[r²SCAN+D3] distorted inverse spinel lithium copper vanadate: atomic volume = 9.9 Å³/atom [lab value: volume 10.29 Å³/atom (diffraction)]
[r²SCAN+D4] green phase BaCuO5Tm2: atomic volume = 13.1 Å³/atom [lab value: volume 13.39 Å³/atom (diffraction)]
[revPBE+D3] orthorhombic PdS2 (Pbca): atomic volume = 17.0 Å³/atom [lab value: volume 18.99 Å³/atom (diffraction)]
[r2SCAN] lawsonite (CaAl2Si2O7(OH)2·H2O) (Cmcm): atomic volume = 8.9 Å³/atom [lab value: volume 8.88 Å³/atom (295 K, diffraction)]
[vdW-DF-cx] GeS3Sn (P21/c): atomic volume = 23.7 Å³/atom [lab value: volume 24.47 Å³/atom (diffraction)]
[vdW-DF2] yttrium dialuminide (YAl2) (Fd-3m): atomic volume = 20.9 Å³/atom
[PBE0] Eu3In2P4 (Pnnm): atomic volume = 26.1 Å³/atom [lab value: volume 25.59 Å³/atom (90 K, diffraction)]
[r2SCAN] rock-salt lead telluride (Fm-3m): atomic volume = 34.9 Å³/atom [lab value: volume 29.18 Å³/atom (diffraction)]
[r2SCAN] MoO7SeZn2 (P21): atomic volume = 13.9 Å³/atom [lab value: volume 13.87 Å³/atom (293 K, diffraction)]
[HSEsol] S11Ta2Tl4 (P-1): atomic volume = 25.7 Å³/atom [lab value: volume 25.74 Å³/atom (diffraction)]
[SCAN] scheelite-type strontium molybdate: atomic volume = 14.4 Å³/atom [lab value: volume 14.64 Å³/atom (298 K, diffraction)]
[PBEsol] post-perovskite CaO3Pt: atomic volume = 11.3 Å³/atom [lab value: volume 11.40 Å³/atom (diffraction)]
[r²SCAN+U] paramelaconite (Cu4O3): atomic volume = 11.9 Å³/atom [lab value: volume 12.09 Å³/atom (diffraction)]
[PBE] rock-salt HfN (Fm-3m): atomic volume = 11.8 Å³/atom [lab value: volume 11.53 Å³/atom (diffraction)]
[MS2] HoRh (Pm-3m): atomic volume = 19.0 Å³/atom [lab value: volume 19.26 Å³/atom (diffraction)]
[MS2] CsCl-type AuTm: atomic volume = 21.4 Å³/atom [lab value: volume 21.73 Å³/atom (diffraction)]